Calculated properties

| crystal | symmetry | experiment | method | remark | heat of formation [eV per atom] |
|---|---|---|---|---|---|
| RhNiAl2 | P4/mmm | - | PET-OMat-S (machine-learned potential) | - | -0.83 |
| CaO6SrZr2 | P4/mmm | - | LAK | - | -3.53 |
| AsCl6CuRb2 | P-3m1 | - | PBEsol | - | -1.21 |
| Cd6SSeTe4 | P3 | - | LDA | - | -0.42 |
| In2O5Pb2 | Ima2 | - | PBEsol+D3(BJ) | - | -1.36 |
| CsScSeTe | Pmm2 | - | PBEsol | - | -1.15 |
| AlBN2 | P-4m2 | - | rSCAN | - | -1.19 |
| HfSe4V | Cmmm | - | PBEsol | - | -0.82 |
| InGaN2 | P3m1 | - | PBE+D3(BJ) | - | -0.22 |
| AuBr6Cs2In | P4/mmm | - | r2SCAN | doubtful: it includes the strain energy of another functional's geometry | -1.35 |
| O8SiSnZn4 | I-4 | - | SevenNet-l3i5+D3(BJ) (machine-learned potential) | - | -1.72 |
| beta-Li3PO4 | Pmn21 | formation enthalpy = -2096 kJ/mol (powder, 298.15 K, evaluated thermochemical data) | r2SCAN | doubtful: it includes the strain energy of another functional's geometry | -2.65 |
| Al8P3As5 | R3m | - | LDA | doubtful: it includes the strain energy of another functional's geometry | -0.51 |
| Ge9Pb | R3m | - | WC | - | 0.09 |
| CdGa2S4 | Fd-3m | - | LDA | - | -0.72 |
| Al2CaO6Zr | R32 | - | PBE | - | -3.06 |
| CaO6PbTi2 | P4/mmm | - | r²SCAN+rVV10 | - | -3.02 |
| HfO6Pb2Zr | R3m | - | SevenNet-0 (machine-learned potential) | - | -2.54 |
| WTa3Si2Ge2 | Pm | - | SevenNet-0 (machine-learned potential) | doubtful: it relaxed to a cell whose proportions differ from the given one's by over 8% | -0.31 |
| LuGdO3 | P3m1 | - | PBEsol | - | -3.65 |
| ordered InAs0.5Sb0.5 | R3m | - | SevenNet-l3i5 (machine-learned potential) | - | -0.16 |
| Cl6GeSnTl2 | Pm | - | MS2 | doubtful: it includes the strain energy of another functional's geometry | -0.97 |
| ordered Sc0.75Ga0.25N | C2/m | - | PBE | doubtful: it includes the strain energy of another functional's geometry | -1.46 |
| Sn5C3 | P-43m | - | PBEsol | - | 0.95 |
| cubic perovskite AgF3Mg | - | - | r2SCAN | - | -2.79 |
| Al8CoCuRh2 | Cmmm | - | PBE | - | -0.46 |
| GeS2SiZr2 | P-4m2 | - | BLYP | - | -1.05 |
| ordered NiGe0.25Si0.75 | R3 | - | r2SCAN | - | -0.28 |
| MoO6Sr2Zr | P4/mmm | - | PBE | doubtful: it includes the strain energy of another functional's geometry | -2.99 |
| AgNiAl | R3m | - | SevenNet-l3i5 (machine-learned potential) | - | -0.08 |
| AlCu2Sb | Pmn21 | - | PBE | - | -0.02 |
| half-Heusler BiCoZr | - | - | PBE | - | -0.46 |